Calculated properties

Crystal & Symmetry & System & Method & Result & experimental value \\
\hline
MnBiSbTe$_4$ & R3m, No. 160 & two-dimensional (2D) nanosheet, 2 monolayers & LDA & largest on-site spin moment 4.544 μ_B & - \\
Ga$_2$TeSe & P3m1, No. 156 & - & PBE+D3(BJ) & calculated band gap 0.33 eV & GaTe0.5Se0.5 (alloy, monoclinic, C2/m): band gap = 1.8 eV (nanostructure, photoluminescence) \\